DFT results

DFT (r2SCAN) predicts that thorium americium oxide (ThAm2O6) (space group P-3m1) has a mean atomic volume of 14 Å³ per atom.
r2SCAN+U+rVV10 gives thallium silver cobalt bromide (TlAgCoBr4) (space group I-4) a mean atomic volume of 32 Å³ per atom.
DFT (r2SCAN) predicts that MnAu8Ga2 (space group C2/m) has a mean atomic volume of 17 Å³ per atom.
r2SCAN+U gives cesium lithium plutonium bromide (Cs3Li2PuBr8) (space group P-3m1) a mean atomic volume of 39 Å³ per atom.
DFT (r2SCAN) predicts that silver tin antimonide (Ag2SnSb) (space group C2/m) has a mean atomic volume of 23 Å³ per atom.
DFT (r2SCAN) predicts that intermetallic Zr4Rh7Ga6 (space group Im-3m) has a mean atomic volume of 16 Å³ per atom.
DFT (r2SCAN) predicts that intermetallic HfTi3Zn2 (space group P4mm) has a mean atomic volume of 17 Å³ per atom.
r2SCAN+rVV10 gives Ba2SiTe5 (space group Pnma) a mean atomic volume of 35 Å³ per atom.
DFT (r2SCAN) predicts that Mn3Ni9Ga4 (space group Pm-3m) has a mean atomic volume of 12 Å³ per atom.
r2SCAN+U gives potassium copper chromium fluoride (KCuCrF6) (space group Pnma) a mean atomic volume of 13 Å³ per atom. Measurements on KCuCrF6 (P21/c) find a volume of 13.50 Å³/atom (diffraction).
DFT (r2SCAN) gives Zr10Sn3Sb3 (space group P-62m) a mean atomic volume of 23 Å³ per atom.
r2SCAN+U predicts that ZnCr3(SO4)6 (space group R3) has a mean atomic volume of 12 Å³ per atom.
DFT (r2SCAN) predicts that ZrNiAl (space group P-62m) has a mean atomic volume of 16 Å³ per atom.
DFT (r2SCAN) predicts that intermetallic Hf3TiCu2 (space group P4mm) has a mean atomic volume of 18 Å³ per atom.
DFT (r2SCAN) gives intermetallic Y2Zn3Sn (space group Fmmm) a mean atomic volume of 21 Å³ per atom.
r2SCAN+rVV10 gives intermetallic In7Bi5 (space group Cm) a mean atomic volume of 30 Å³ per atom.